D023 zirconium trialuminide [#139] | PET-OMAD-S (machine-learned potential) | volume: 17.0 Å³/atom [expt.: volume 17.34 Å³/atom (diffraction)]
PtPdNi<sub>2</sub>Ge<sub>4</sub> [#6] | PBEsol | volume: 14.6 Å³/atom
ordered In<sub>0.75</sub>Ga<sub>0.25</sub>As<sub>0.75</sub>P<sub>0.25</sub> [#38] | PBEsol | volume: 26.1 Å³/atom
ordered GeS<sub>0.2</sub>Se<sub>0.2</sub>Te<sub>0.6</sub> [#8] | PET-OMAD-S (machine-learned potential) | volume: 24.1 Å³/atom
Pd (palladium) | PBEsol | volume: 14.6 Å³/atom [expt.: volume 14.75 Å³/atom (diffraction)]
ordered Sn<sub>0.125</sub>Si<sub>0.375</sub>Ge<sub>0.5</sub> [#215] | PET-OMat-S (machine-learned potential) | volume: 23.7 Å³/atom
V<sub>4</sub>Fe<sub>4</sub>Bi<sub>3</sub>As [#215] | r2SCAN | volume: 16.2 Å³/atom
In<sub>2</sub>AlNSb<sub>2</sub> [#156] | PET-OMat-S (machine-learned potential) | volume: 26.7 Å³/atom
SiC3 [Imm2] | PET-OMat-S (machine-learned potential) | volume: 8.2 Å³/atom
ordered Sn<sub>0.5</sub>Si<sub>0.5</sub>HfO<sub>4</sub> [#47] | PBE | volume: 11.6 Å³/atom
TiIrSi<sub>2</sub> [#31] | PET-OMat-S (machine-learned potential) | volume: 14.2 Å³/atom
PtAu [P4/mmm] | EAM (force field) | volume: 17.0 Å³/atom
AgF<sub>2</sub> (silver(II) fluoride) [#14] | PBE+D3(BJ) | volume: 15.3 Å³/atom [expt.: AgF2 (Pbca): volume 13.59 Å³/atom (diffraction)]
LuSc<sub>3</sub>S<sub>4</sub> [#221] | PBE | volume: 18.3 Å³/atom
InAl<sub>2</sub>As<sub>3</sub> [#156] | PET-OMAD-S (machine-learned potential) | volume: 24.6 Å³/atom
RbSbF<sub>6</sub> (rubidium hexafluoroantimonate) [#148] | PBEsol | volume: 16.9 Å³/atom
Ni<sub>3</sub>Zn<sub>2</sub>Ga [#123] | MACE-MPA-0 (machine-learned potential) | volume: 12.2 Å³/atom
ordered ZnSe<sub>0.5</sub>S<sub>0.5</sub> [#115] | PET-OMat-S+D3(BJ) (machine-learned potential) | volume: 21.0 Å³/atom
ordered Ta<sub>0.5</sub>Nb<sub>0.5</sub>Ru [#123] | PET-MAD-S 1.6 (machine-learned potential) | volume: 15.9 Å³/atom
PtGa<sub>4</sub> [#68] | PET-OMat-S (machine-learned potential) (remark: doubtful: it relaxed to a cell whose proportions differ from the given one's by over 8%) | volume: 19.2 Å³/atom
antifluorite potassium telluride | PBE | volume: 46.0 Å³/atom [expt.: volume 46.50 Å³/atom (diffraction)]
ordered W<sub>0.5</sub>Mo<sub>0.5</sub>Te<sub>2</sub> [#51] | vdW-DF | volume: 29.3 Å³/atom
CoPdSi<sub>2</sub> [#4] | SevenNet-0 (machine-learned potential) | volume: 12.6 Å³/atom
ordered Mg<sub>0.25</sub>Zn<sub>0.75</sub>O [#8] | SevenNet-0 (machine-learned potential) | volume: 12.4 Å³/atom
MoN (molybdenum mononitride) [#194] | PBEsol | volume: 9.8 Å³/atom [expt.: MoN (P63mc): volume 10.01 Å³/atom (diffraction)]
Sr3GaN3 [P63/m] | PW91 | volume: 19.6 Å³/atom [expt.: volume 19.25 Å³/atom (235 K, diffraction)]
ordered CuTe<sub>0.5</sub>Se<sub>0.5</sub> [#187] | SevenNet-0 (machine-learned potential) | volume: 18.7 Å³/atom
ordered Al<sub>0.25</sub>Ga<sub>0.75</sub>As [#8] | PET-MAD-S 1.6 (machine-learned potential) | volume: 22.9 Å³/atom
Sn<sub>3</sub>GeSi<sub>8</sub> [#5] | LDA (remark: doubtful: it relaxed to a cell whose proportions differ from the given one's by over 8%) | volume: 23.1 Å³/atom
ordered PbS<sub>0.5</sub>Se<sub>0.5</sub> [#156] | MACE-MPA-0 (machine-learned potential) | volume: 35.2 Å³/atom
ordered PbSe<sub>0.5</sub>Te<sub>0.5</sub> [#166] | PBEsol | volume: 30.6 Å³/atom
TaNbO<sub>5</sub> [#10] | LDA+U | volume: 16.3 Å³/atom